DFT results

In3GaP2As2 (Cm) by PBEsol → lattice parameter along the a axis 13.79 angstrom, lattice constant b 4.156 angstrom, c 7.190 angstrom, mass density 5.123 g/cm^3, average nearest-neighbor distance ⟨dNN⟩ 2.478 angstrom, ∠(a, c) of the conventional cell 99.92 degrees
B20 CoSi, Zn_Co, sublattice concentration 1/16 by PBEsol → lattice parameter along the a axis 4.412 angstrom, average distance from the impurity site to the 13 nearest atoms 2.564 angstrom, atomic volume change ΔΩ/Ω0 1.731 %
Na4SnS4 (P-42_1c) by PBE → lattice parameter along the a axis 7.940 angstrom, c 6.996 angstrom, mass density 2.552 g/cm^3, average nearest-neighbor distance ⟨dNN⟩ 2.601 angstrom, shortest interatomic distance 2.429 angstrom; vs lab value: a = 7.837, c = 6.95 Å (tetragonal, X-ray diffraction), density 2.64 g/cm³ (tetragonal, directly measured)
BaTiO3 (Amm2) by PBE → lattice parameter along the a axis 3.982 angstrom, lattice constant b 5.808 angstrom, c 5.860 angstrom, mass density 5.714 g/cm^3, average nearest-neighbor distance ⟨dNN⟩ 2.069 angstrom, average nearest-neighbor distance around Ba (CN = 12) 2.887 angstrom; vs lab value: a = 3.99, b = 5.669, c = 5.682 Å (diffraction, on the paper's own axes); BaTiO3 (tetragonal, P4mm): density 6.01 g/cm³ (single crystal)